First-principles data

| Compound | Space group | Theory | Average volume per atom [Å³ per atom] | lab value |
|---|---|---|---|---|
| monoclinic Ni(NH₃)₂I₂ | No. 8 | r²SCAN+rVV10 | 14.7 | - |
| rhombohedral Cs₇Fe₄Te₈ | No. 160 | r²SCAN+rVV10 | 40.9 | Cs7Fe4Te8 (C2/c): volume = 40.75 Å³/atom (diffraction) |
| cubic Ni₆Ga₂C | No. 225 | r²SCAN+rVV10 | 10.5 | - |
| tetragonal BaPt₂Be₂ | No. 139 | DFT (PBE) | 19.6 | - |
| CsAlGeSe4 | I222 | DFT (PBE) | 37.3 | - |
| tetragonal B₃O₄Cl | No. 80 | DFT (PBE) | 24.5 | - |
| TlF | Cmcm | DFT (PBE) | 26.2 | TlF (Pma2): volume = 20.52 Å³/atom (diffraction) |
| SrB2O3F2 | P212121 | r2SCAN meta-GGA | 9.9 | - |
| triclinic LiH₆AsO₆ | No. 1 | r²SCAN+rVV10 | 7.1 | - |
| tetragonal AcNi₂Sn₂ | No. 139 | r2SCAN meta-GGA | 21.9 | - |
| triclinic Mn₂FeWO₆ | No. 1 | r²SCAN+U | 11.3 | - |
| monoclinic CdFeF₄ | No. 14 | r²SCAN+U | 13.6 | - |
| tetragonal VOF₂ | No. 99 | r²SCAN+rVV10 | 13.6 | - |
| SrCuN | P-6m2 | r2SCAN meta-GGA | 15.1 | SrCuN (Pnma): volume = 17.92 Å³/atom (diffraction) |
| tetragonal CeOs₂Ir₂B₄ | No. 77 | DFT (PBE) | 12.9 | - |
| monoclinic Li₂CaHfO₄ | No. 13 | r2SCAN meta-GGA | 11.4 | - |
| (P4)(NH3) | Cm | r²SCAN+D4 | 19.3 | - |
| rhombohedral NaMgSCl₇ | No. 146 | r2SCAN meta-GGA | 33.6 | - |
| anti-Ruddlesden-Popper Ba₄Bi₂O | - | r²SCAN+rVV10 | 36.9 | - |
| Nb4NiP | P4/mcc | DFT (PBE) | 15.8 | - |
| NO3Br | Pnma | r²SCAN+rVV10 | 16.6 | - |
| tetragonal Pd₄Zn₃Al | No. 123 | r2SCAN meta-GGA | 14.0 | - |
| cubic K₂ZnPdF₆ | No. 225 | r2SCAN meta-GGA | 14.4 | - |
| rhombohedral Ca₂Mg₂Cu₁₅ | No. 166 | r2SCAN meta-GGA | 14.2 | - |
| monoclinic KTlF₄ | No. 11 | r2SCAN meta-GGA | 13.8 | - |
| orthorhombic K₃CrO₄ | No. 62 | r²SCAN+U | 17.0 | - |
| monoclinic Ba₃WB₂O₉ | No. 8 | r2SCAN meta-GGA | 14.3 | - |
| Sb2O3 | I-43m | DFT (PBE) | 31.8 | Sb2O3 (Fd-3m): volume = 17.17 Å³/atom (diffraction) |
| orthorhombic Cd₂PdI₆ | No. 22 | DFT (PBE) | 82.4 | - |
| triclinic RbAsCl₄ | No. 2 | r²SCAN+rVV10 | 29.8 | - |
| RaBaCd4As4 | P4/mmm | HSEsol | 26.0 | - |
| orthorhombic Ca₄MgSb₄ | No. 64 | r²SCAN+rVV10 | 28.9 | - |